Calculations on Nb10Pb7 (P-31m) with PET-MAD-S 1.6 (machine-learned potential) yield an elastic tensor component C44 of 60.06 GPa, a polycrystalline Poisson's ratio ν (Hill average) of 0.292, a polycrystalline longitudinal sound velocity of 4.093 km s⁻¹, an aggregate shear-wave velocity VS of 2.220 km s⁻¹ and a Debye temperature (elastic) of 266.1 K.
With optB86b-vdW, we obtain for Rb4KNaSb2 (P-6m2) a formation energy per atom of -0.44 eV per atom.
With PET-OMat-S (machine-learned potential), we obtain for YCoF5 (C2/c) (remark: without LO-TO splitting) a highest optical phonon frequency at Γ of 523 1/cm.
With GW (G0W0@r2SCAN), we obtain for rhombohedral Hg1 Mg4 Se2 Te3 (R3m, rhombohedral) a calculated minimum vertical band gap of 1.827 eV.
Calculations on orthorhombic O6 Pb2 Sc1 Ta1 (Pmm2, orthorhombic) with DFT-r2SCAN yield a me* of 0.34 mₑ.
With HSE06+D3(BJ), we obtain for triclinic C22H12O2 (P1, triclinic) a calculated band gap Eg of 2.03 eV.
Calculations on Y8Te3 (R-3m) (at 4 GPa) with DFT-r2SCAN yield a volume of 30.0 Å3/atom.
With SOGGA11, we obtain for monoclinic C4 Ti2 W1 Zr1 (C2/m, monoclinic) an electronic density of states near the Fermi level (within about 0.2 eV) of 0.314 states/eV per atom.
With DFT-HSE06, we obtain for GeSc4Se7 (P-3m1) (+1.5% uniaxial strain along [11-20]) a calculated minimum vertical band gap of 1.889 eV.
With EAM (force field), we obtain for Pt4Au3 (R3) (remark: without LO-TO splitting) a highest optical phonon frequency at Γ of 136 1/cm.
With DFT (LDA), we obtain for rhombohedral Br6 Ca1 Ni1 (R-3, rhombohedral) (remark: doubtful: the gap is so narrow that the bands may be inverted) a directionally averaged hole effective mass (harmonic mean) of 0.684 mₑ.
Calculations on In2BiS (P4/mmm) with DFT-HSE06 yield a calculated band gap Eg of 0.00 eV.
Calculations on γ-SeO2 (Pmc21) (-2% biaxial strain in the (001) plane) with r2SCAN+D3(BJ) yield a volume of 13.7 Å3/atom. In the lab, unstrained SeO2 (P42/mbc) shows a volume of 14.58 Å³/atom (139 K, diffraction).
Calculations on CaReF6 (R-3) (-2.4% uniaxial strain along [0001]) with DFT-r2SCAN (remark: doubtful: it relaxed to a cell whose proportions differ from the given one's by over 8%) yield an onset of the high-absorption region (α ≥ 10/μm) of 6.548 eV, a spectral reflectance at 589 nm of 4.472 %, a real part of the complex refractive index at 589 nm of 1.536, an imaginary part of the refractive index at 589 nm of 0.000, a real part of the complex refractive index at 193 nm of 2.076 and an imaginary part of the refractive index at 193 nm of 0.043.
With HSE12s, we obtain for delta-Ni5Ga3 an electronic density of states near the Fermi level (within about 0.2 eV) of 0.327 states/eV per atom.
With DFT-r2SCAN, we obtain for cubic Cd1 Rh1 Te1 (F-43m, cubic) a compression modulus of 102 GPa.
With DFT-HSE06, we obtain for trigonal Al2 Co1 Cu3 Hf2 (P3m1, trigonal) (remark: without LO-TO splitting) a highest optical phonon frequency at Γ of 342 1/cm.
With optB86b-vdW, we obtain for hexagonal Co6 Ge6 Hf1 (P6/mmm, hexagonal) an electronic density of states near the Fermi level (within about 0.4 eV) of 0.686 states/eV per atom.
With MACE-MPA-0 (machine-learned potential), we obtain for Rb3CrH6 (Fm-3m) a lowest zone-center optical phonon frequency (negative if imaginary) of -162.6 1/cm.
With PET-MAD-S 1.6 (machine-learned potential), we obtain for Ti3V2N4 (C2/m) (at 4 GPa) a volume of 9.7 Å3/atom.
With DFT-PBEsol, we obtain for triclinic Ge1 O12 Se4 Ti1 (P-1, triclinic) a formation energy per atom of -1.38 eV per atom.
Calculations on orthorhombic Fe1 Pd3 Pt5 (Imm2, orthorhombic) (magnetic moments reversed on every other (001) plane) with DFT-PBEsol (remark: doubtful) yield an E − EFM (reference started ferromagnetic) of 46.60 meV per Fe atom.
With MS2, we obtain for trigonal Hf2 S2 Se4 W1 (P3m1, trigonal) a calculated band gap Eg of 0.00 eV.
With AM05, we obtain for monoclinic Ba2 Sn1 Te3 (C2/c, monoclinic) (+0.75% equibiaxial strain in (001)) a calculated minimum vertical band gap of 1.924 eV.
With DFT-r2SCAN, we obtain for monoclinic Cu1 Fe1 O4 Sr2 (C2/m, monoclinic) (P = 3 GPa) a net spin moment of 0.00 μB/atom.
With DFT-PBEsol, we obtain for NbTiMoCo (P4mm) a ρ of 8.423 g/cc, a mean distance to the closest neighbouring atom of 2.651 Å, a cell length a of 3.107 Å, a c-axis lattice parameter of 6.039 Å and a ⟨dNN⟩ (Nb site, 14-fold coordination) of 2.846 Å.
With DFT (LDA), we obtain for trigonal Cd2 Pb1 Se1 Te2 (P3m1, trigonal) (remark: doubtful: the gap is so narrow that the bands may be inverted) a me* of 0.15 mₑ.
Calculations on rhombohedral In2 Se6 Zn3 (R3, rhombohedral) (+2.25% uniaxial deformation along [11-20], cell otherwise fixed) with MACE-MPA-0 (machine-learned potential) yield a strain energy of 2.766 meV per atom and a stress along the uniaxial loading direction (positive for tension) of 1.445 GPa.
Calculations on monoclinic Mn1 Se4 Ti2 (C2/m, monoclinic) (uud spin arrangement) with DFT-r2SCAN yield a net spin moment of 0.13 μB/atom.
Calculations on tetragonal Al3 Mo2 (I4/mmm, tetragonal) (P = 4.5 GPa) with DFT-r2SCAN yield an electronic density of states near the Fermi level (within about 0.2 eV) of 0.477 states/eV per atom.
With DFT-PBEsol, we obtain for tetragonal Ga1 Pu1 (I4/mmm, tetragonal) (uniaxially strained by +1.5% along [110]) a volume of 20.4 Å3/atom.
With BLYP, we obtain for monoclinic O49 W18 (P2/m, monoclinic) (-0.75% equibiaxial strain in (001)) an electronic density of states near the Fermi level (within about 0.4 eV) of 0.185 states/eV per atom.